{"compound": "wurtzite HgTe", "method": "DFT-r2SCAN", "volume [Å³/atom]": 35.6, "measured": "HgTe (F-43m): volume = 33.50 Å³/atom (diffraction)"}
{"compound": "cubic ZrN", "system": "ε_biax = -3% in the (001) plane", "method": "DFT (LDA)", "volume [Å³/atom]": 11.0, "measured": "unstrained ZrN (Fm-3m): volume = 11.99 Å³/atom (diffraction)"}
{"compound": "Pb4Te3Se", "space_group": "R3m, No. 160", "method": "DFT-PBEsol", "volume [Å³/atom]": 32.6}
{"compound": "In5AlP6", "space_group": "P-4m2", "method": "DFT-PBEsol", "bulk modulus [GPa]": 70}